First-principles data

HSE06 run on Ba3Lu4O9 (R32) finished: calculated band gap = 4.7 eV; vs measured: Ba3Lu4O9 (R3): band gap 5.64 eV (powder, diffuse reflectance)